Simulation summary

formula; space group; system; experiment; method; result
V3Si; P63/mmc; -; V3Si (Pm-3n): density = 5.74 g/cm³ (specific gravity); r²SCAN; "density 5.735 g/cm³; mean distance to the nearest neighbour 2.599 Å; lattice constant a 5.267 Å; lattice constant c 4.360 Å; mean distance from the Si site to its 12 nearest neighbours 2.653 Å"
ZnTaNbO6; P42nm; -; -; PBEsol; "density 7.022 g/cm³; mean distance to the nearest neighbour 1.991 Å; lattice constant a 4.743 Å; lattice constant c 9.150 Å; mean distance from the Zn site to its 6 nearest neighbours 2.108 Å"
tantala (Ta₂O₅); Cmmm; -; Ta2O5 (phase not stated): density = 8.2 g/cm³ (printed as specific gravity); PBE; "density 7.434 g/cm³; mean distance to the nearest neighbour 1.947 Å; lattice constant a 3.866 Å; lattice constant b 13.14 Å; lattice constant c 3.886 Å; shortest distance from Ta to another atom 1.912 Å"
Al₃CuLa; I4mm; -; -; PBE; "density 4.753 g/cm³; mean distance to the nearest neighbour 2.610 Å; lattice constant a 4.294 Å; lattice constant c 10.74 Å; mean distance from the Cu site to its 5 nearest neighbours 2.477 Å"
Ru₆LiP₄; P-6m2; -; -; PBE; "density 8.160 g/cm³; mean distance to the nearest neighbour 2.409 Å; lattice constant a 7.064 Å; lattice constant c 3.471 Å; mean distance from the Ru site to its first shell of neighbours 2.563 Å"
PbBeSTe; R3m; -; -; LDA; "density 7.114 g/cm³; mean distance to the nearest neighbour 2.336 Å; lattice constant a 3.358 Å; lattice constant c 26.96 Å; mean distance from the Be site to its 3 nearest neighbours 2.045 Å"
hafnium ditelluride (HfTe₂); Fd-3m; -; -; LDA; "density 8.381 g/cm³; mean distance to the nearest neighbour 2.842 Å; lattice constant a 11.12 Å; mean distance from the Hf site to its 6 nearest neighbours 2.842 Å"
CoNi3Ge2Si2; Pm; -; -; PBE; "density 7.049 g/cm³; mean distance to the nearest neighbour 2.309 Å; lattice constant a 5.292 Å; lattice constant b 3.346 Å; lattice constant c 5.807 Å; β of the conventional cell 90.04 °"
K₄SbVO₆; P3; -; -; PBE; "density 3.277 g/cm³; mean distance to the nearest neighbour 2.122 Å; lattice constant a 6.170 Å; lattice constant c 6.534 Å; mean distance from the V site to its 3 nearest neighbours 1.706 Å"
γ-silicon nitride; Fd-3m; (001) plane strained biaxially by +1.6%; unstrained Si3N4 (γ, Fd-3m): density = 3.93 g/cm³ (powder, X-ray density, X-ray diffraction); PBEsol; "density 3.938 g/cm³; mean distance to the nearest neighbour 1.812 Å; shortest distance from N to its first shell of neighbours 1.789 Å; longest distance from N to its first shell of neighbours 1.903 Å; strain normal to the (001) plane -1.135 %"
Pd2Ni2SnSi3; Pm; -; -; PBE; "density 7.396 g/cm³; mean distance to the nearest neighbour 2.374 Å; lattice constant a 5.614 Å; lattice constant b 3.531 Å; lattice constant c 6.039 Å; β of the conventional cell 90.59 °"
AlGa₂Sc₃N₆; C2/m; -; -; PBEsol; "density 5.220 g/cm³; mean distance to the nearest neighbour 2.061 Å; lattice constant a 10.21 Å; lattice constant b 3.109 Å; lattice constant c 8.490 Å; β of the conventional cell 114.5 °"
WNb₃Ti₂N₆; P3m1; -; -; PBEsol; "density 8.900 g/cm³; mean distance to the nearest neighbour 2.134 Å; lattice constant a 3.006 Å; lattice constant c 15.32 Å; mean distance from the W site to its 6 nearest neighbours 2.160 Å"
PbSnO2; I-4m2; -; -; PBE+D3(BJ); "density 7.869 g/cm³; mean distance to the nearest neighbour 2.240 Å; lattice constant a 7.849 Å; lattice constant c 9.807 Å"
LuLa₃O₆; P3m1; -; -; PBE; "density 7.300 g/cm³; mean distance to the nearest neighbour 2.354 Å; lattice constant a 3.856 Å; lattice constant c 12.15 Å; mean distance from the Lu site to its 4 nearest neighbours 2.234 Å"
HgCdSe₂; P-4m2; -; -; PBEsol; "density 6.830 g/cm³; mean distance to the nearest neighbour 2.644 Å; lattice constant a 4.331 Å; lattice constant c 6.106 Å; mean distance from the Hg site to its 4 nearest neighbours 2.659 Å"
AlPN₂; C2/m; -; -; rev-vdW-DF2; "density 2.874 g/cm³; mean distance to the nearest neighbour 1.717 Å; lattice constant a 13.82 Å; lattice constant b 2.896 Å; lattice constant c 5.190 Å; β of the conventional cell 106.9 °"
BiSbS₃; Immm; -; -; r²SCAN; "density 5.580 g/cm³; mean distance to the nearest neighbour 2.639 Å; lattice constant a 4.462 Å; lattice constant b 5.073 Å; lattice constant c 22.45 Å; mean distance from the S site to its 6 nearest neighbours 3.005 Å"
potassium pentaselenide (K₂Se₅); P2₁2₁2₁; -; -; PBE; "density 3.402 g/cm³; mean distance to the nearest neighbour 2.664 Å; lattice constant a 6.655 Å; lattice constant b 6.866 Å; lattice constant c 20.21 Å; mean distance from the K site to its first shell of neighbours 3.658 Å"
Sn3Zr3N8; Imm2; -; -; PBEsol; "density 6.567 g/cm³; mean distance to the nearest neighbour 2.114 Å; lattice constant a 6.387 Å; lattice constant b 6.438 Å; lattice constant c 9.124 Å; mean distance from the Zr site to its first shell of neighbours 2.172 Å"
SnCdTe₂; P4mm; -; -; rev-vdW-DF2; "density 6.307 g/cm³; mean distance to the nearest neighbour 2.968 Å; lattice constant a 5.611 Å; mean distance from the Te site to its 4 nearest neighbours 3.035 Å"
palladium(II) selenide (PdSe); P6₃/mmc; -; PdSe (P42/m): density = 7.8 g/cm³; PBEsol; "density 8.610 g/cm³; mean distance to the nearest neighbour 2.621 Å; lattice constant a 3.825 Å; lattice constant c 5.644 Å; shortest distance from Pd to another atom 2.621 Å"
AlGa₂N₂As; P3m1; -; -; PBEsol; "density 5.138 g/cm³; mean distance to the nearest neighbour 2.006 Å; lattice constant a 3.402 Å; lattice constant c 8.686 Å; mean distance from the N site to its 4 nearest neighbours 2.013 Å"
Hf2IrNi; P4/mmm; -; -; PBEsol; "density 15.61 g/cm³; mean distance to the nearest neighbour 2.741 Å; lattice constant a 3.107 Å; lattice constant c 6.697 Å; mean distance from the Ir site to its 8 nearest neighbours 2.807 Å"
CdSn5O6; P4mm; -; -; PBE+D3(BJ); "density 6.299 g/cm³; mean distance to the nearest neighbour 2.232 Å; lattice constant a 3.889 Å; lattice constant c 13.98 Å; mean distance from the Cd site to its 4 nearest neighbours 2.203 Å"
β′-ZnAg; Pm-3m; -; a = 3.156 Å (CsCl type); PBEsol; "density 9.488 g/cm³; mean distance to the nearest neighbour 2.700 Å; lattice constant a 3.118 Å; mean distance from the Zn site to its 8 nearest neighbours 2.700 Å"
Sn4SSe6Te; Pm; -; -; PBE+D3(BJ); "density 5.880 g/cm³; mean distance to the nearest neighbour 2.720 Å; lattice constant a 6.674 Å; lattice constant b 3.838 Å; lattice constant c 12.42 Å; β of the conventional cell 100.4 °"
rock-salt germanium monosulfide; Fm-3m; -; GeS (amorphous): density = 3.31 g/cm³ (red-brown form, specific gravity); PBEsol; "density 4.573 g/cm³; mean distance to the nearest neighbour 2.669 Å; lattice constant a 5.337 Å; mean distance from the Ge site to its 6 nearest neighbours 2.669 Å"
pretulite (scandium orthophosphate); -; -; density = 3.71 g/cm³ (pretulite, calculated from X-ray cell), a = 6.573, c = 5.792 Å (powder X-ray diffraction); PBEsol; "density 3.703 g/cm³; mean distance to the nearest neighbour 1.646 Å; lattice constant a 6.585 Å; lattice constant c 5.787 Å; mean distance from the Sc site to its 8 nearest neighbours 2.201 Å"
rock-salt barium telluride; Fm-3m; -; density = 5.13 g/cm³ (298 K), a = 7 Å (cF8); PBEsol; "density 5.246 g/cm³; mean distance to the nearest neighbour 3.474 Å; lattice constant a 6.948 Å; mean distance from the Ba site to its 6 nearest neighbours 3.474 Å"
SnSrNa₂S₄; I-42m; -; SnSrNa2S4 (trigonal, R3c): density = 3.248 g/cm³ (calculated from X-ray cell); r²SCAN; "density 3.111 g/cm³; mean distance to the nearest neighbour 2.566 Å; lattice constant a 7.286 Å; lattice constant c 7.652 Å; mean distance from the Sn site to its 4 nearest neighbours 2.399 Å"
MnMgTe₂; Cm; -; -; PBEsol; "density 4.431 g/cm³; mean distance to the nearest neighbour 2.698 Å; lattice constant a 7.655 Å; lattice constant b 4.490 Å; lattice constant c 7.727 Å; β of the conventional cell 109.3 °"